PBE gives rutile manganese(II) fluoride a volume per atom of 13.5 Å³ per atom. In experiments on it, the volume is 13.10 Å³/atom (diffraction).
HSEsol gives TiO2 [P42/nmc] (at 8 GPa) a calculated minimum direct band gap of 3.907 eV. In the lab, TiO2 (anatase, I41/amd) at ambient pressure shows a smallest direct gap of 3.5 eV.
PBEsol predicts that Mg2WB6 [P6/mmm] (-1% equibiaxial strain in (0001)) has a lattice strain Δd/d_0 of the (0001) planes of 0.212 %.
optB88-vdW gives InGaS2 [P-3m1] an E_form of -0.70 eV per atom.